OFR2 predicts that VRu2 (space group Immm) (+0.8% biaxial strain in the (100) plane) has a density of electronic states g(E) within roughly 0.2 eV on either side of the Fermi level of 1.348 states/eV per atom, a mean Fermi speed of 3.264 10⁵ m/s, an E_strained − E_unstrained of 2.129 meV atom⁻¹ and a mean biaxial stress (tension positive) of 3.748 GPa.

MACE-MPA-0 (machine-learned potential) gives monoclinic Ac4N2O2BrCl (space group Cm, No. 8) a G_VRH of 25.82 GPa, a polycrystalline Young's modulus (Hill) of 66.96 GPa, a maximum zone-centre vibrational frequency of the computational cell of 465.1 1/cm, a Poisson's ratio ν_H in the Hill approximation of 0.296, a polycrystalline P-wave velocity of 3.480 km s⁻¹ and a transverse acoustic velocity v_T in polycrystalline form of 1.872 km s⁻¹.

r²SCAN predicts that Ca3GeN3 (space group R-3) has a cell parameter a of 9.176 Å, a unit cell dimension c of 9.289 Å, a ρ_calc of 3.455 g/cc and a nearest-neighbor distance averaged over all atoms of 2.114 Å. In experiments on it, a = 9.208, c = 9.268 Å (powder X-ray diffraction).

r²SCAN gives tetragonal CaCsP (space group P4/nmm, No. 129) ((001) biaxial strain, ε = -1%) an E_strained − E_unstrained of 1.030 meV atom⁻¹ and a mean biaxial stress (tension positive) of -0.478 GPa.

HISS predicts that monoclinic CdCu2SiSeTe3 (space group Cm, No. 8) (-1% [100] uniaxial strain) has a min. optical phonon freq. at Γ (imag. as negative) of 49.66 1/cm.

GGA-PBEsol predicts that orthorhombic PtZrGeSi (space group Pmn21, No. 31) has a density of electronic states g(E) within roughly 0.2 eV on either side of the Fermi level of 0.278 states/eV per atom.

HSE gives ZrTi2InC (space group P4/mmm) a stiffness matrix element C33 of 310.2 GPa, a stiffness matrix element C44 of 73.09 GPa, a Poisson's ratio ν_H in the Hill approximation of 0.251, a polycrystalline P-wave velocity of 6.630 km s⁻¹, a transverse acoustic velocity v_T in polycrystalline form of 3.824 km s⁻¹ and a Debye temperature derived from elastic moduli of 498.6 K.

LDA predicts that TaOs2In (space group Fm-3m) has a cell volume per atom of 15.7 Å³ per atom.

r²SCAN predicts that trigonal Zn3Cd3S4Se2 (space group P3m1, No. 156) has a calculated VBM–CBM gap of 1.66 eV.

HSE12s gives cubic Ni4TiHf (space group F-43m, No. 216) a density of electronic states g(E) within roughly 0.4 eV on either side of the Fermi level of 0.641 states/eV per atom.

LDA gives orthorhombic Al2Co2SiGe (space group Imma, No. 74) (remark: doubtful: it includes the strain energy of another functional's geometry) a mixing enthalpy with respect to P4/nmm CoAlGe and P4/nmm CoAlSi of 4.656 meV atom⁻¹.

mBEEF gives HfV2WO10 (space group P4) (remark: doubtful) an electron band mass of 1.06 m_e.

HSE predicts that AlB3N4 (space group P-4m2) (+3.6% biaxial strain in the (001) plane, other dimensions held) has a calculated VBM–CBM gap of 4.60 eV.

r²SCAN+D3(BJ) predicts that trigonal BiPbCsCl6 (space group P312, No. 149) (remark: doubtful: it includes the strain energy of another functional's geometry) has a formation energy of -1.54 eV per atom.

r²SCAN gives monoclinic Hg4CdSSeTe3 (space group Cm, No. 8) (remark: without LO-TO splitting) a highest Γ-point phonon frequency of 228 1/cm.

HSE predicts that A15 Cr3Si (-3% biaxial strain parallel to (111), zero out-of-plane strain) has a min. optical phonon freq. at Γ (imag. as negative) of 239.3 1/cm.

GGA-PBEsol gives tetragonal Mo2LaSi2C (space group P4/mmm, No. 123) (+2.4% [110] uniaxial strain) a min. optical phonon freq. at Γ (imag. as negative) of 116.6 1/cm.

GGA-PBEsol predicts that tetragonal AuTa (space group P4/nmm, No. 129) has a cell volume per atom of 17.2 Å³ per atom.

GGA-PBEsol gives monoclinic MoWTi2C4 (space group P2/m, No. 10) a cell volume per atom of 10.0 Å³ per atom.

HSE predicts that trigonal Zn2NaRbAs2 (space group P-3m1, No. 164) has a ρ_calc of 4.260 g/cc, a nearest-neighbor distance averaged over all atoms of 2.771 Å, a cell parameter a of 4.224 Å, a unit cell dimension c of 9.817 Å and a mean bond length between the As site and its 3 nearest neighbours of 2.441 Å.

r²SCAN gives monoclinic In2AlB2As5 (space group Cm, No. 8) a harmonic mean of the directional hole effective masses of 0.125 m_e, a maximum zone-centre vibrational frequency of the computational cell of 592.1 1/cm and a mixing enthalpy with respect to Imm2 Al3B2As5 and Imm2 In3B2As5 of 1.474 meV atom⁻¹.

r²SCAN gives orthorhombic Al2GaPdIr2Ti3 (space group Amm2, No. 38) a ρ_calc of 9.196 g/cc, a nearest-neighbor distance averaged over all atoms of 2.596 Å, a cell parameter a of 3.025 Å, a unit cell dimension b of 12.47 Å, a unit cell dimension c of 7.259 Å and a mean bond length between the Pd site and its 11 nearest neighbours of 2.703 Å.

GGA-PBEsol gives tetragonal Zn2CdMgO4 (space group I-42m, No. 121) a compression modulus of 127 GPa.

GGA-PBEsol gives tetragonal Be2Li2PAs (space group P4mm, No. 99) a formation energy of -0.54 eV per atom.